DFT results

Nb5Mo3 (P4/mmm), at 1.5 GPa | PET-OMat-S (machine-learned potential) | volume 17 Å³/atom
trigonal CaMg2P2 (P-3m1, no. 164) | PET-OMAD-S (machine-learned potential) | volume 21 Å³/atom
TiNiSi4 (C2/m) | DFT-r2SCAN | density of states within about 0.4 eV of the Fermi level 0.335 states/eV per atom
tetragonal Y3Au2Ga (P4/mmm, no. 123), under uniaxial strain of +1.5% in the [100] direction | MACE-MPA-0 (machine-learned potential) (remark: without LO-TO splitting) | top optical phonon 143 cm-1
ScNbO4 (C2/c), on the lattice of LuNbO4 | DFT-HSE06 | theoretical smallest direct gap 4.974 eV; vs lab value: unstrained ScNbO4 (monoclinic wolframite-type, P2/c): band gap = 4.8 eV (powder, UV-vis diffuse reflectance)
hexagonal TaCu3 (P-6m2, no. 187) | DFT-r2SCAN | resistivity from phonons at 300 K (in the basal plane) 22.82 μΩ cm | resistivity from phonons at 300 K (along c) 31.86 μΩ cm | electron-phonon coupling constant λ 0.961 | electrons' mean free path at 300 K 4.188 nm
tetragonal Ga2Al3Bi5 (I-4m2, no. 119) | DFT (LDA) | bulk modulus 47 GPa
hexagonal SnGe (P63mc, no. 186) | DFT-HSE06 | density of states within about 0.2 eV of the Fermi level 0.008 states/eV per atom
rhombohedral Ga2Al3As2Sb3 (R3m, no. 160), at 1.5 GPa | HSE12s | volume 26 Å³/atom
rhombohedral SnGe3Si6 (R3m, no. 160), +2.4% (0001) biaxial strain | DFT-r2SCAN | volume 23 Å³/atom
tetragonal CaRu2P2 (I4/mmm, no. 139), in the unit cell of CaCo2P2 | DFT-HSE06 | lowest optical phonon at the zone centre (negative if imaginary) 184.3 cm⁻¹
rhombohedral ScSbFe2O6 (R3, no. 146) | DFT (LDA) (remark: not the ground state) | net moment 0.8 μB/atom